DFT results

1. orthorhombic TlGaAlP3 (010) surface (space group #44), d_slab = 6.0 Å: PET-OMAD-S (machine-learned potential) γ_surf 0.81 J/m²
2. LaIn3 (space group Pm-3m): SCAN average DOS within approximately ±0.4 eV of the Fermi level 0.444 states/eV per atom
3. rhombohedral Li2Pd3SN8 (space group #166): DFT (PBE) unit-cell edge length a 6.100 angstrom, lattice constant c 14.15 angstrom, density ρ 5.214 g cm⁻³, mean nearest-neighbour distance 1.896 angstrom, mean nearest-neighbour (NN) distance of palladium for a coordination number of 6 2.064 angstrom
4. trigonal Au2Cu (space group #164), Zn replacing Au, 1 of 18 replaced: DFT (PBEsol) energy of substitution -0.35 eV
5. SnGeO4 (space group P-421m), neutral Ge vacancy, 24-atom cell: DFT (PBEsol) net spin magnetization integrated over the cell 3.965 Bohr magnetons, max. atomic spin moment ms 0.542 Bohr magnetons
6. TiO2, (101)-oriented slab, ~10 Å thick, outermost O replaced by Se: DFT-LDA electron affinity 5.64 eV
7. cubic BP (110) surface, d_slab = 16.0 Å: DFT (PBEsol) valence band maximum below the vacuum level 5.48 eV
8. Mo5Si3 (space group P63/mcm), Nb substituting for Mo (15-fold site), 1 in 20: DFT (PBE) average DOS within approximately ±0.4 eV of the Fermi level 0.815 states/eV per atom
9. monoclinic HfO2 (010) surface (space group #14), d_slab = 7.8 Å: HSE06@PBE calculated VBM–CBM gap 3.36 eV [experimental value: bulk HfO2 (monoclinic, P21/c): band gap = 5.7 eV]
10. Ga3Al2As4Sb (space group Imm2): HSE06@PBE calculated largest eigenvalue gap in the neighborhood of the Fermi level 0.996 eV, calculated ε(lowest unoccupied) − ε(highest occupied) 0.996 eV
11. WSSe, neutral S vacancy (site 2 of 3) in a sheet, supercell size: 27 atoms: PW91 (remark: doubtful) electron affinity 4.38 eV
12. orthorhombic Ta2O5 (space group #59): HSE06@PBE calculated VBM–CBM gap 4.10 eV [experimental value: Ta2O5 (Amm2): band gap = 4.0 eV (powder, diffuse reflectance)]
13. rhombohedral CoNiTi2O6 (space group #146): DFT (PBEsol) (remark: not the ground state) unit-cell edge length a 5.008 angstrom, lattice constant c 13.64 angstrom
14. δ′-LiAl3: DFT (PBE) average DOS within approximately ±0.2 eV of the Fermi level 0.306 states/eV per atom, Fermi-surface average of vF 12.15 10⁵ m/s
15. tetragonal Zr2Si (101) surface (space group #140), d_slab = 4.1 Å: DFT (PBEsol) work function Φ 3.51 eV
16. monoclinic Sb4SeTe5 (space group #10): MACE-MPA-0+D3(BJ) (machine-learned potential) frequency of the lowest Γ-point optical mode (negative values denote imaginary frequencies) 51.26 cm^-1